Calculated properties

r2SCAN ΔSCF on r2SCAN+rVV10 geometries predicts that a Cl atom (in Cl2Zr; bonded to Zr) of the adsorbed product of the step O-H* + O-ZrCl3* → (O)2ZrCl2* + HCl (earlier: ZrCl4 binds at O-H and loses Cl as HCl) on OH-terminated amorphous InGaZnO₄ (6.9 OH nm⁻²) (θ = 0.86 nm⁻²) (remark: its lab check passed, but had no case like this; one small patch, and a learned potential made the glass; the surface is metastable, as it has a lower form; the product may have lower forms) has a binding energy Eb of the chlorine 2p3/2 level with respect to the vacuum level of the surface without adsorbates (calibrated to one measured line) of 202.65 eV. DFT (r2SCAN) gives extra O atom at an interstitial site near the amorphous HfO₂/amorphous In₂O₃ interface (1.1 Å into the amorphous In2O3 from interface 2, bonded to 2 In + 1 O at charge +2, bonded to 1 Hf + 3 In at charge -2) (remark: one site in one model; includes a wider rearrangement of the stack; the defect moves or rebonds away from this site; not converged with the cell's size; its depth differs with its charge; the same calculation in HSE06 missed its lab check) a disproportionation energy U_eff for 2 D^q → D^(q+1) + D^(q−1), q = +1 of -1.23 eV and a disproportionation energy U_eff for 2 D^q → D^(q+1) + D^(q−1), q = 0 of 1.17 eV. ωB97M-V//ωB97X-D3(BJ) gives an intermediate of the gas-phase ligand exchange Ir(acac)(cod) + Al(CH3)2Cl → Ir(cod)Cl + Al(acac)(CH3)2 (singlet, with both the old and the new bonds; acac: acetylacetonate, cod: 1,5-cyclooctadiene) (remark: not checked against measurements) an enthalpy relative to the separated reactants at 298 K of -92.7 kJ mol⁻¹. binary-encounter-Bethe (BEB) theory on G0W0 levels//ωB97X-D3(BJ) gives gaseous Sb(SiMe3)Cl2 (name: dichloro(trimethylsilyl)antimony) (remark: not checked against measurements) a total ionisation cross section σ_ion for 10 eV electrons of 0.320 Å², a total ionisation cross section σ_ion for 12 eV electrons of 1.22 Å², a total ionisation cross section σ_ion for 15 eV electrons of 4.43 Å², a total ionisation cross section σ_ion for 20 eV electrons of 10.7 Å², a total ionisation cross section σ_ion for 30 eV electrons of 18.7 Å² and a total ionisation cross section σ_ion for 50 eV electrons of 24.4 Å². r2SCAN+rVV10 predicts that the band of the symmetric Co-C stretch of CH bonded to two C and Co (one mode per cell) at the reacting site after the step CoCp(CO)2 → Co(C5H5)(CO)* + CO* on pristine Rh(111) (1.0 nm² supercell) (remark: not checked against measurements; the product may have lower forms) has an IR intensity per cell with the field normal to the surface of 0.7 km/mol. ωB97X-D3(BJ) predicts that the transition state of the gas-phase protolysis SiF2(NH2)2 + NH3 → SiF(NH2)3 + HF (singlet path) has an imag. freq. (abs. value) of 617 1/cm and a q_Hirshfeld (first reactant fragment) of -0.21 e. r2SCAN on HSE06 geometries gives the (Li_{Al}–Li_{Al}) defect complex in wurtzite AlN [P6₃mc, no. 186] (charge -1, spin 1/2, about C1 symmetry, nucleus: Al with 4 N at 1.86 to 1.95 Å, 1.95 Å from the atom with the most spin) (remark: the ground state is unsure) an aluminum-27 nuclear quadrupole coupling eQV_zz/h of 7.73 MHz and a net unpaired spin inside the atomic Voronoi polyhedron of 0.005 electrons. DFT (PBEsol) predicts that cubic niobium nitride NbN [Fm3̄m, no. 225] (at a constant hydrostatic tensile stress of 2 GPa) (remark: in r2SCAN the structure is unstable, or nearly so, even before it's strained) has an a-axis length of 4.389 Å. Measurements on NbN (Fm-3m) at ambient pressure find a = 4.382 Å (diffraction).